DFT results

crystal; space group; system; method; remark; magnetic moment [μ_B/atom]; measured
tetrataenite (NiFe); -; uniaxially strained by +3% along [001], zero transverse strain; DFT-r2SCAN; -; 1.76; unstrained Fe0.5Ni0.5 (alloy, Fm-3m): saturation moment per atom 1.65 μB (magnetisation)
Co10B4CTe; I422, No. 97; -; DFT-PBE; -; 0.23; -
intermetallic Zr5FeSn3; P6_3/mcm, No. 193; -; DFT-PBE; -; 0.00; -
TaVSe5; Pm; at 4 GPa; SCAN; -; 0.08; -
pyrochlore Cd2Re2O7; -; -; DFT-PBEsol; -; 0.08; -
strontium manganese copper arsenide SrMn4Cu4As4; I4/m, No. 87; -; DFT-PBE; -; 0.00; -
L12 Ni3Fe; -; -; r2SCAN+rVV10; -; 1.32; saturation moment per atom 1.2 μB (Cu3Au type, 0 K, ordered state)
La2FeAlO6; P4/mmm; at 5 GPa; DFT-PBE; doubtful; 0.25; -
intermetallic MoNi; P4/mmm, No. 123; -; DFT-r2SCAN; -; 0.15; -
Ni2HfMnO6; R3; -; DFT-PBE; not the ground state; 0.41; -
gold vanadium fluoride AuVF6; P4_2/mcm, No. 132; -; PBE+U; -; 0.00; -
calcium nickel fluoride CaNi2F8; I422, No. 97; -; PBE+U; -; 0.18; -
intermetallic Eu3Co3Ga; Cmcm, No. 63; -; PBE+U; -; 2.74; -
intermetallic PtNi3; Cmmm, No. 65; -; revTPSS; -; 0.57; Ni0.75Pt0.25 (alloy): saturation moment per atom 0.44 μB
V2SbTe; P-6m2; -; DFT-r2SCAN; not the ground state; 1.03; -
intermetallic CoCuNi; P3m1, No. 156; same cell size and shape as CoPdNi; PW91; -; 0.76; -
intermetallic CoPd; Pm-3m, No. 221; -; PW91; -; 1.12; CoPd (phase not stated): saturation moment per atom 1.16 μB
CaNi5; P6/mmm; -; DFT (LDA); -; 0.00; -
intermetallic NiPtAu2; P-6m2, No. 187; -; DFT-PBE; -; 0.08; -
lead iron niobium oxide Pb2FeNbO6; P4/mmm, No. 123; +0.8% axial strain in the [001] direction; DFT (LDA); -; 0.34; -
potassium sodium manganese oxide K4Na2Mn2O7; P2_1/c, No. 14; -; DFT-r2SCAN; -; 0.00; -
Cr2O3; R-3c; +0.75% uniaxial strain along [11-20]; DFT-PBEsol; -; 0.00; -
VCl2I2; Cmmm; -; DFT (LDA); -; 0.20; -
cobalt palladium boride Co3PdB2; Fmm2, No. 42; -; DFT-r2SCAN; -; 0.71; -
CoFe; Pm-3m; +2% uniaxial strain along [111]; rSCAN; -; 2.41; unstrained CoFe (CuZn type, Pm-3m): saturation moment per atom 2.35 μB (0 K, ordered state)
intermetallic FePd3Co3Al; P-4m2, No. 115; -; DFT-PBE; -; 1.03; -
L12 Pd3Fe; -; -; DFT-r2SCAN; -; 1.10; saturation moment per atom 1.1 μB (Cu3Au type, polycrystal, atomically ordered, extrapolated to 0 K, magnetisation)
rock-salt europium(II) sulfide; -; +1.6% axial strain in the [111] direction; DFT-PBEsol; -; 3.48; unstrained EuS (rock-salt, Fm-3m): saturation moment per atom 3.44 μB
strontium tin ruthenium oxide Sr2SnRuO6; I4/m, No. 87; -; vdW-DF; -; 0.20; -
Fe2H3P3O9; P6_3/m, No. 176; -; DFT-PBE; not the ground state; 0.59; -
barium tantalum vanadium oxide BaTa2V2O11; R-3m, No. 166; -; PBE+U; -; 0.00; -
double perovskite La2MnNiO6; P2_1/c, No. 14; -; DFT-r2SCAN; -; 0.50; saturation moment per atom 0.45 μB (cation-ordered double perovskite, powder, 5 K, magnetometry)